Q: What does r2SCAN give for the (110) surface of Ni5As (space group C2/m) (4.1 Å film)?
A: The mean distance to the nearest neighbour is 2.344 Å, the distance between the film's outermost nuclei is 2.498 Å and the shortest distance between two atoms is 2.317 Å.

Q: What does r2SCAN give for a (100)-oriented film of Hf5C4N (~11 Å thick ({310} of the parent cubic lattice), outermost C replaced by O)?
A: The work function is 2.09 eV.

Task: estimate the PBEsol result for the Ir4Co(10-11) surface (space group #166) (9.3 Å thick film).
Answer: surface energy 3.20 J/m2

Q: What does r2SCAN give for YIn3Ir4O14 (space group #166) (remark: doubtful)?
A: The energy of mixing from Y2Ir2O7 and In2Ir2O7 in the Fd-3m structure is -13.50 meV/atom.

Q: What does PBEsol give for the Vac_Ni (q = 0) defect in NiTl2OsO6 (space group #225) (simulation box of 40 atoms) (remark: not the ground state; doubtful: the moment doesn't fit the electron count, so bands are partly filled on this k-mesh)?
A: The net spin moment of the cell is 5.791 μB and the largest spin moment on one atom is 1.541 μB.

Task: estimate the r2SCAN-L result for the As_O defect in LaYO3 (space group #187) (1-in-18 replacement).
Answer: net spin moment of the cell 1 μB and largest spin moment on one atom 0.341 μB

Q: What does PBEsol+DMFT give for the Fe_Mn defect (site 1 of 2) in ZnMnSiO5 (space group #2) (1-in-4 replacement) (remark: not the ground state)?
A: The largest lasting moment of a d shell in the paramagnet is 3.802 μB and the largest instantaneous moment of a d shell is 3.915 μB.

Task: estimate the HSE06 result for a neutral Ni vacancy in Sc3Pd2Ni (space group P4/mmm) (24-atom cell).
Answer: density of states within about 0.4 eV of the Fermi level 0.536 states/eV per atom

Task: estimate the rVV10 result for Sb substituting for Te (site 2 of 3) in Hf2NbS3Te3 (space group P3m1) (1 in 12) (remark: doubtful).
Answer: substitution energy 1.07 eV

Q: What does MACE-MPA-0 (machine-learned potential) give for Y2PdPtAs2 (space group #26)?
A: The volume is 20.3 Å³/atom.

Q: What does HISS give for Al substituting for In (site 5 of 5) in In5GaNAs5 (space group P1) (1 in 10)?
A: The calculated gap between filled and empty levels is 0.042 eV.

Task: estimate the PBEsol result for the Pd_Co defect in RuFeCoGa (space group #216) (1-in-8 replacement).
Answer: density of states within about 0.4 eV of the Fermi level 0.716 states/eV per atom, spin polarisation near the Fermi level 16.92 % and largest spin moment on one atom 2.861 μB

Q: What does HISS give for xenotime HoPO4?
A: The net magnetic moment is 0.67 μB/atom.

Task: estimate the r2SCAN+D3(BJ) result for the Va_Ta (q = 0) defect (site 2 of 2) in V3Ta2NbC6 (space group #99) (simulation box of 48 atoms).
Answer: density of states within about 0.4 eV of the Fermi level 0.445 states/eV per atom

Task: estimate the PBEsol result for Co2PdNi2 (space group I4/mmm).
Answer: lowest optical phonon at the zone centre (negative if imaginary) 115.4 cm⁻¹

Task: estimate the PBEsol result for the Fe_Mg defect in LiNbO3-type MgTiO3 (space group #161) (1-in-8 replacement).
Answer: substitution energy 4.07 eV

Q: What does HSE06 give for the O_i (q = 0) defect in MnO2 (space group #58) (simulation box of 24 atoms)?
A: The density of states within about 0.4 eV of the Fermi level is 0.000 states/eV per atom, the net spin moment of the cell is 0.000 μB and the largest spin moment on one atom is 2.656 μB.

Q: What does HSE06 give for the (001) surface of SrIr4Ga2Ge4 (space group I-42m) (8.9 Å film)?
A: The density of states within about 0.2 eV of the Fermi level is 0.339 states/eV per atom.

Task: estimate the PBEsol result for the Va_V (q = 0) defect (site 2 of 3) in ZrV3Mo2N6 (space group #156) (simulation box of 48 atoms).
Answer: density of states within about 0.4 eV of the Fermi level 0.517 states/eV per atom

Task: estimate the SCAN+rVV10 result for a (001)-oriented film of BaRhIn2 (~8 Å thick, outermost In replaced by Al).
Answer: calculated band gap 0.00 eV

Task: estimate the PBEsol result for the CoPtNiAl(11-20) surface (space group #160) (8.1 Å thick film).
Answer: work function 4.68 eV

Task: estimate the PET-OMat-S (machine-learned potential) result for SnGe3Si9C (space group #8).
Answer: volume 20.1 Å³/atom

Q: What does PBEsol give for the Sr_Ca defect in CaAg2Sn (space group #59) (1-in-8 replacement)?
A: The substitution energy is 0.19 eV.

When SiO2 (P42/mnm) is measured, the optical gap is 8.75 eV (single crystal, 290 K, optical absorption threshold).
Q: What does HSEsol give for stishovite (SiO2)?
A: The calculated widest gap near the Fermi level is 7.957 eV and the calculated gap between filled and empty levels is 7.957 eV.